Within r2SCAN, monoclinic W7Cu in No. 12 is found to have a mean bond length between the Cu site and its 14 nearest neighbours of 2.899 angstrom. cinnabar (HgS) in P3221 was studied in MS-B86bl (remark: doubtful: it relaxed to a cell whose proportions differ from the given one's by over 8%), where its calculated E_gap equals 2.7 eV. As measured, it has a band gap of 2.0 eV (hexagonal, 300 K). trigonal Sr3As2 (tristrontium diarsenide) in No. 164 was studied in LDA (remark: without LO-TO splitting), where its highest Γ-point phonon frequency equals 165 1/cm. cubic CrIr3 in No. 221 was studied in r2SCAN, where its volume per atom equals 14 A^3/atom. monoclinic Co3Ag2Cu in No. 12 was studied in PBEsol, where its calculated E_gap equals 0.0 eV. Within HSE06, tetragonal TaTiPd2 in No. 99 is found to have a volume per atom of 16 A^3/atom. Within HSE06, yavapaiite-type BaZrP2O8 is found to have a calculated E_gap of 6.2 eV. Within r2SCAN, CsLiZnF6 in P312 (+1.5% shear strain between [11-20] and [1-100]) is found to have a density of states within about 0.2 eV of the Fermi energy of 1.113 states/eV per atom, a strain-induced change in total energy of 0.083 meV/atom and a shear stress of 0.118 GPa. rhombohedral CdBi4Sb4Se in No. 160 (in the unit cell of CdIn4Sb4Se) was studied in PBEsol (remark: without LO-TO splitting), where its highest Γ-point phonon frequency equals 165 1/cm. orthorhombic LaPt2Zn2 in No. 69 was studied in HSE12, where its calculated E_gap equals 0.0 eV. Within MACE-MPA-0 (machine-learned potential), monoclinic HfZr2N in No. 5 (+0.5% [100] uniaxial strain) is found to have a strain-induced change in total energy of 0.228 meV/atom and a longitudinal stress in uniaxial tension (+) or compression (−) of 0.818 GPa. Within HISS, Cs3LaSc2S6 in Cm is found to have a GH of 25.25 GPa, a Young's modulus E in the Hill approximation of 64.18 GPa, a highest Γ-point phonon frequency of the simulation cell of 303.6 1/cm, a ΔH_mix relative to CsScS2 (R3m) and CsLaS2 (R3m) of 22.71 meV/atom, a Poisson's ratio νH in the Hill approximation of 0.271 and a longitudinal acoustic velocity (polycrystalline average) of 4.448 km/s. Within PBEsol, monoclinic ordered Ga0.75Al0.25P in No. 8 is found to have a lowest optical-branch frequency at the BZ center (negative for an imaginary mode) of 70.52 1/cm. tetragonal AgCu2Sn in No. 99 was studied in HSE06, where its elastic modulus C13 equals 69.90 GPa, its elastic modulus C33 equals 102.3 GPa, its elastic modulus C44 equals 21.52 GPa, its Poisson's ratio νH in the Hill approximation equals 0.374, its longitudinal acoustic velocity (polycrystalline average) equals 3.619 km/s and its transverse elastic wave velocity in the polycrystal equals 1.622 km/s. Within r2SCAN, orthorhombic Cd2Zn3S3Se2 in No. 44 ((010) biaxial strain, ε = +3%) is found to have a static k value of 10. orthorhombic YNaSTe in No. 65 was studied in r²SCAN+D3(BJ), where its mh* (harmonic average over directions) equals 0.334 m_0 and its highest Γ-point phonon frequency of the simulation cell equals 299.0 1/cm. orthorhombic Nb4Mo3Pt in No. 47 ((001) biaxial strain, ε = +1.5%) was studied in r2SCAN, where its longest Pt–neighbour distance in the first coordination sphere equals 3.309 angstrom and its strain perpendicular to the (001) plane equals -1.550 %. rhombohedral SrCu4P2 in No. 166 was studied in LDA, where its density of states within about 0.2 eV of the Fermi energy equals 0.244 states/eV per atom. Within r2SCAN, rhombohedral Mg4SnSe2Te3 in No. 160 is found to have a CBM effective mass of 0.24 m_0. Within SG4, monoclinic Cs2Na3LiP2 in No. 6 is found to have a calculated E_gap of 0.5 eV. tetragonal LaAuO in No. 129 was studied in vdW-DF, where its elastic modulus C33 equals 89.66 GPa, its elastic modulus C44 equals 10.31 GPa, its Poisson's ratio νH in the Hill approximation equals 0.350, its longitudinal acoustic velocity (polycrystalline average) equals 3.172 km/s, its transverse elastic wave velocity in the polycrystal equals 1.525 km/s and its Debye temperature derived from elastic moduli equals 182.2 K. tetragonal CaAgAs in No. 139 was studied in OFR2, where its volume per atom equals 21 A^3/atom. In experiments on CaAgAs (P-62m), the volume is 21.32 Å³/atom (diffraction). Within r2SCAN, BeCdSn2SbAs3 in Cm (-3.6% biaxial strain in the (001) plane) is found to have an a of 8.202 angstrom, a lattice parameter b of 8.210 angstrom, a c lattice constant of 7.291 angstrom, a calculated density of 5.733 g/cm^3, an avg. NN distance rNN of 2.404 angstrom and a minimum first-shell distance around Sb of 2.425 angstrom. scheelite-type calcium molybdenum oxide was studied in r2SCAN, where its E_f equals -2.8 eV atom⁻¹. Experiment gives CaMoO4 (I41/a) a formation enthalpy of -1541.4 kJ/mol (single crystal, 298 K).